Computed values

We ran HSE06 on CaIrRhO₆ (P312, No. 149) (same cell size and shape as BaIrRhO₆) and found that its calculated E_gap is 0.00 eV.

When Mg2Al3InSe8 (R-3m) is calculated with AK13 (remark: doubtful), the m_h* (harmonic average over directions) is 1.411 m0.

When CaMgGe (F4̄3m, No. 216) is calculated with TASK, the effective mass of electrons is 0.34 m0.

We ran SG4 on alpha-quartz GeO₂ ((0001) biaxial strain, ε = +1.5%) and found that its E_strain is 0.744 meV/atom and its average in-plane stress (tensile positive) is 0.917 GPa.

We ran GGA-PBEsol on Zn₂SSe (R3m, No. 160) and found that its atomic volume is 20.7 Å3/atom.

When NaAgCdGeO4 (I-4) is calculated with GW (G0W0@r²SCAN), the calculated min. direct gap is 2.442 eV.

We ran AM05 on BaAuNiAs₂ (I4̄m2, No. 119) and found that its density of states within about 0.2 eV of the Fermi energy is 0.567 states/eV per atom.

We ran GGA-PBEsol on K₂LiScI₂Br₄ (I4/m, No. 87) and found that its C33 is 35.59 GPa, its C44 is 9.52 GPa, its ω_max(Γ) of the simulation cell is 257.9 cm-1, its E_mix (ref. K₂LiScBr₆ and K₂LiScI₆, both I4/m) is -0.802 meV/atom, its ν (Hill average) is 0.275 and its longitudinal sound speed in the polycrystalline material is 2.991 km/s.

When MnFe₂ZnN (P4/mmm, No. 123) (biaxially strained by +2% in the (110) plane, cell otherwise fixed) is calculated with LDA, the net magnetization is 0.93 μ_B/atom.

As measured, PdSe2 (distorted pyrite-type orthorhombic, Pbca) has a density of 6.77 g/cm³. We ran r²SCAN on PdSe₂ (Pnnm, No. 58) and found that its a-axis lattice constant is 5.125 Å, its lattice parameter b is 6.130 Å, its unit-cell parameter c is 3.972 Å, its volumetric mass density is 7.035 g/cm^3 and its average nearest-neighbor distance ⟨d_NN⟩ is 2.450 Å.

We ran GGA-PBEsol on Co₃InAl₂ (P4/mmm, No. 123) and found that its atomic volume is 12.4 Å3/atom.

When HgMn₃STe₃ (Amm2, No. 38) is calculated with r²SCAN (remark: not the ground state), the formation enthalpy is -0.52 eV/atom.

When Sr₂PtAuZn₂Si₄ (C222, No. 21) is calculated with GGA-PBEsol, the bulk modulus B is 95 GPa.

When NaTaF₆ (P4₂/mcm, No. 132) is calculated with G0W0+BSE, the electron–hole binding energy of the lowest direct excitonic state is 3.942 eV, the energy of the lowest optically active exciton is 7.868 eV and the refractive index at 589 nm including excitonic effects is 1.438.

In experiments on AuO2F6 (P-1) at ambient pressure, the volume is 13.27 Å³/atom (diffraction). When AuO2F6 (P-1) (at 3 GPa) is calculated with r²SCAN+D3(BJ)-ATM, the atomic volume is 11.8 Å3/atom.

We ran r²SCAN+D3(BJ) on La₄Te₃SeCl₄ (Fmm2, No. 42) and found that its mean interatomic distance between tellurium and its 4 nearest neighbouring atoms is 3.198 Å.

When Al3Sn (Pm-3m) is calculated with r²SCAN, the intrinsic resistivity at 300 K is 6.8 uOhm cm.

When ZrAl2Si (Cmcm) is calculated with r²SCAN, the formation enthalpy is -0.45 eV/atom.

We ran GGA-PBEsol on W2RuNi (I4/mmm) and found that its Debye characteristic temperature from elastic data is 410.8 K.

We ran LDA on Ti₂Pt₃ (I4/mmm, No. 139) and found that its calculated E_gap is 0.00 eV.

We ran WC on K₂NbRuO₆ (Fm3̄m, No. 225) and found that its density of states within about 0.2 eV of the Fermi energy is 0.527 states/eV per atom.

When Cs₄H₄TeSSe₂ (Cm, No. 8) is calculated with HSE06 (remark: doubtful: it relaxed to a cell whose proportions differ from the given one's by over 8%), the atomic volume is 36.1 Å3/atom.

We ran RPA@r²SCAN on BaGeF₄ (P4/mmm, No. 123) (remark: doubtful: it includes the strain energy of another functional's geometry) and found that its formation enthalpy is -2.89 eV/atom.

When VSb₂ (I4/mcm, No. 140) is calculated with LDA (VWN), the density of states within about 0.2 eV of the Fermi energy is 0.901 states/eV per atom.